With rev-vdW-DF2, we obtain for ordered WSnS2.5Te1.5 (space group P3m1, trigonal) (biaxially strained by -1% in the (0001) plane) a volume of 22.4 Å³ per atom.
With CHGNet 0.3.0 (machine-learned potential), we obtain for Hf3N2 (space group R3m, rhombohedral) (biaxially strained by +1.6% in the (10-10) plane) a volume of 14.3 Å³ per atom.
Experimentally, unstrained SiO2 (P3221) has a volume of 12.56 Å³/atom (diffraction). Calculations on α-quartz silica (biaxially strained by -1% in the (0001) plane) with PBE yield a volume of 12.8 Å³ per atom.
With PBE, we obtain for MgCdCa2O4 (space group P3m1) a volume of 15.4 Å³ per atom.
With r2SCAN, we obtain for ordered InP0.5As0.5 (space group Ima2, orthorhombic) a volume of 27.1 Å³ per atom.
With MACE-MPA-0 (machine-learned potential), we obtain for Sr5Sb3O12 (space group P-1) a volume of 14.8 Å³ per atom.
When unstrained AgO (C2/c) is measured, the volume is 13.33 Å³/atom (diffraction). With PBE, we obtain for AgO (silver(II) oxide) (space group P42/mmc, tetragonal) (biaxially strained by +1.6% in the (001) plane) a volume of 15.5 Å³ per atom.
With PET-OMAD-S (machine-learned potential), we obtain for TiTaAl6 (space group C2/m, monoclinic) a volume of 15.6 Å³ per atom.
With LDA, we obtain for Al2InGaO6 (space group P-6m2) a volume of 10.7 Å³ per atom.
In the lab, SnSb2Te4 (R-3m) shows a volume of 31.94 Å³/atom (diffraction). Calculations on SnSb2Te4 (space group I-4m2, tetragonal) with PBE yield a volume of 34.3 Å³ per atom.
Experiment gives unstrained AsF5 (P63/mmc) a volume of 15.42 Å³/atom (diffraction). With LDA, we obtain for AsF5 (space group I4/m) (-1.6% biaxial strain in the (001) plane) a volume of 11.5 Å³ per atom.
When K6Si2O7 (P21/c) at ambient pressure is measured, the volume is 17.05 Å³/atom (diffraction). With PBE, we obtain for K6Si2O7 (space group P21/c) (at 16 GPa) a volume of 14.1 Å³ per atom.